Computed values

[rVV10] Ca3Sb2S4Te2 [R-3m], -0.75% biaxial strain in the (0001) plane: volume = 27 Å³/atom
[r2SCAN+D3(BJ)] GeAsSe [C2/m]: volume = 25 Å³/atom; vs measured: GeAsSe (Pnna): volume 24.94 Å³/atom (diffraction)